Calculated properties

compound  symmetry  case  method  remark  result  observed
tetragonal AuBiW$_2$O$_8$  I$\bar{4}$  -  r²SCAN  -  formation enthalpy -1.72 eV per atom  -
B2 TiRh  Pm$\bar{3}$m  -  vdW-DF-cx+SOC  -  DOS near E$_F$ (about ±0.2 eV) 1.437 states/eV per atom  -
Pb2SeTe  Pmmn  -  SevenNet-l3i5 (machine-learned potential)  -  formation enthalpy -0.46 eV per atom  -
triclinic K$_2$SnSe$_3$  P$\bar{1}$  -  r²SCAN  -  volume per atom 33.9 A^3/atom  -
orthorhombic LiTaO$_3$  Cmmm  -  SevenNet-l3i5 (machine-learned potential)  -  volume per atom 13.1 A^3/atom  LiTaO3 (R3c): volume = 10.56 Å³/atom (diffraction)
hexagonal PrAuSi  P6$_3$mc  -  HSE06  -  computed E$_{gap}$ 0.00 eV  -
half-Heusler MgPtSb  F$\bar{4}$3m  biaxial ε$_∥$ = +0.5%, (110) plane  HSE06  -  volume per atom 20.7 A^3/atom  -
Ca5Ga  P4/mmm  -  PBEsol  -  ab-plane ρ × λ 25.11 10⁻¹⁶ Ω m²; ρλ product along [001] 23.01 10⁻¹⁶ Ω m²; polycrystalline Poisson's ratio ν (Hill average) 0.231; polycrystalline longitudinal sound velocity 4.413 km s⁻¹; shear sound speed (polycrystalline) 2.609 km s⁻¹; θ$_D$^el 264.1 K  -
monoclinic BiSc$_3$Se$_6$  Pm  -  r2SCAN+D3(BJ)  -  formation enthalpy -1.55 eV per atom  -
rhombohedral IrPtNiSi$_3$  R3m  -  r²SCAN  -  DOS near E$_F$ (about ±0.2 eV) 0.465 states/eV per atom  -
AlBN2  P3m1  +1% biaxial strain in the (0001) plane  PBEsol  -  strain energy 2.717 meV/atom; average in-plane normal stress (+ tensile, − compressive) 5.306 GPa  -
trigonal AlB$_2$P$_2$Sb  P3m1  keeping the GaB$_2$P$_2$Sb lattice  sX-LDA  -  computed E$_{gap}$ 0.70 eV  -
rhombohedral Ga$_3$AlBAs$_5$  R3m  -  r²SCAN  -  formation enthalpy -0.29 eV per atom  -
tetragonal BaAuNiAs$_2$  I$\bar{4}$m2  -  r2SCAN+rVV10  -  volume per atom 21.5 A^3/atom  -
orthorhombic Mg$_2$Al$_2$O$_5$  Ima2  -  PBEsol  -  frequency of the lowest Γ-point optical mode (negative values denote imaginary frequencies) -197.5 cm⁻¹; orientationally averaged electronic relative permittivity ε$_r$,∞ 3.248; orientationally averaged refractive index in the long-wavelength limit 1.802  -
orthorhombic Ta$_7$Al  Cmmm  -  PET-OMat-S (machine-learned potential)  -  frequency of the lowest Γ-point optical mode (negative values denote imaginary frequencies) 74.43 cm⁻¹  -
NaSbSSe  R3m  -  r²SCAN  -  volume per atom 24.6 A^3/atom  -
trigonal ordered Sr$_{0.5}$Ca$_{0.5}$PdGa  P$\bar{3}$m1  -  MACE-MPA-0 (machine-learned potential)  -  shear modulus (VRH average) 19.21 GPa; aggregate Young's modulus Y (VRH) 50.76 GPa; elastic stiffness constant C$_{11}$ 96.57 GPa; elastic stiffness constant C$_{12}$ 56.44 GPa; elastic stiffness constant C$_{13}$ 35.57 GPa; elastic stiffness constant C$_{33}$ 40.83 GPa  -
Al3NP2  Imm2  -  PBEsol  -  bulk elastic modulus 110 GPa  -
NbRhPtCu  I-4m2  -  PBEsol  -  DOS near E$_F$ (about ±0.2 eV) 0.418 states/eV per atom; average electron speed at the Fermi level 5.667 10⁵ m/s; shear modulus (VRH average) 100.3 GPa; aggregate Young's modulus Y (VRH) 265.5 GPa; elastic stiffness constant C$_{11}$ 323.1 GPa; elastic stiffness constant C$_{12}$ 213.6 GPa  -
smithsonite (ZnCO$_3$)  R$\bar{3}$c  -3% (11$\bar{2}$0) biaxial strain, out-of-plane dimension fixed  TASK  -  computed E$_{gap}$ 5.16 eV  -
monoclinic CaAsH  P2$_1$/m  keeping the SrAsH lattice  PBEsol0+SOC  -  frequency of the lowest Γ-point optical mode (negative values denote imaginary frequencies) 72.27 cm⁻¹  -
VMoP2  Pmc21  2 + 2 superlattice  PBEsol+SOC  -  DOS near E$_F$ (about ±0.4 eV) 0.513 states/eV per atom  -
tetragonal V$_2$Pt$_3$Zn  P4/mmm  -  r2SCAN+rVV10  -  volume per atom 13.9 A^3/atom  -
tetragonal Mg$_2$Sc$_2$Cu$_3$Zn  P$\bar{4}$m2  keeping the Mg$_2$Sc$_2$Au$_3$Zn lattice  HSE12s  -  computed E$_{gap}$ 0.00 eV  -
MgInAlTe4  I-4  -  rev-vdW-DF2  -  hole conductivity effective mass (directional harmonic mean) 0.273 m_0  -
orthorhombic Ag$_3$PS$_4$  Pmn2$_1$  biaxial ε$_∥$ = -1%, (100) plane  HISS  -  computed E$_{gap}$ 2.90 eV  unstrained Ag3PS4 (Pmn21): band gap = 2.43 eV (powder, diffuse reflectance)
tetragonal IrCu$_2$Al  I4/mmm  -  r²SCAN  -  density 11.25 g/cm^3; nearest-neighbor distance averaged over all atoms 2.551 angstrom; a-axis lattice constant 3.608 angstrom; lattice parameter c 7.853 angstrom; ⟨d$_{NN}$⟩ (Ir site, 12-fold coordination) 2.628 angstrom  -
Al3BN2Sb2  P3m1  -  MACE-MPA-0 (machine-learned potential)  -  volume per atom 16.7 A^3/atom  -
Ti2SiMoC4  P3m1  -  LAK  doubtful: it includes the strain energy of another functional's geometry  formation enthalpy -0.06 eV per atom  -
monoclinic ordered Cd$_{0.75}$Hg$_{0.25}$Se$_{0.5}$S$_{0.25}$Te$_{0.25}$  Cm  -  SOGGA11  -  volume per atom 32.5 A^3/atom  -
rhombohedral In$_6$NP$_4$As  R3  -  PBEsol  without LO-TO splitting  top zone-centre optical mode 455 cm⁻¹  -